Ca4Sb2O (I4/mmm), on the lattice of Ca4As2O / PBE (remark: without LO-TO splitting) / highest Γ-point phonon frequency 410 cm⁻¹
Cd₂HgS₃ (No. 156), +1% isotropic strain within the (0001) plane / PBE (remark: without LO-TO splitting) / highest Γ-point phonon frequency 272 cm⁻¹
Cu₃Au₃Sn₂ (No. 187) / MACE-MPA-0 (machine-learned potential) (remark: without LO-TO splitting) / highest Γ-point phonon frequency 164 cm⁻¹
YCu (No. 221), using the YRh cell parameters / PBE (remark: without LO-TO splitting) / highest Γ-point phonon frequency 154 cm⁻¹
TiO2 (P42/nmc), on the lattice of HfO2 / LDA (remark: without LO-TO splitting) / highest Γ-point phonon frequency 589 cm⁻¹; vs measured: unstrained TiO2 (rutile, P42/mnm): highest zone-centre phonon 826 cm⁻¹ (Raman)
InSe (No. 140), using the InTe cell parameters / PBE (remark: without LO-TO splitting) / highest Γ-point phonon frequency 205 cm⁻¹; vs measured: unstrained InSe (gamma (layered), R3m): highest zone-centre phonon 227 cm⁻¹ (Raman)
ZrPb (No. 221), using the LiPb cell parameters / PBEsol (remark: without LO-TO splitting) / highest Γ-point phonon frequency 168 cm⁻¹
Ba₂Si (No. 225) / r2SCAN (remark: without LO-TO splitting) / highest Γ-point phonon frequency 164 cm⁻¹
Ba₂ZnTeO₆ (No. 225), -2% isotropic strain within the (001) plane / PET-OMAD-S (machine-learned potential) (remark: without LO-TO splitting) / highest Γ-point phonon frequency 689 cm⁻¹
PbSi₅Ge₆ (No. 5) / GFN1-xTB (tight binding) (remark: without LO-TO splitting) / highest Γ-point phonon frequency 326 cm⁻¹
AgCoO₂ (No. 186) / MACE-MPA-0 (machine-learned potential) (remark: without LO-TO splitting) / highest Γ-point phonon frequency 477 cm⁻¹
CaCdAsI (P-6m2) / PBE (remark: without LO-TO splitting) / highest Γ-point phonon frequency 215 cm⁻¹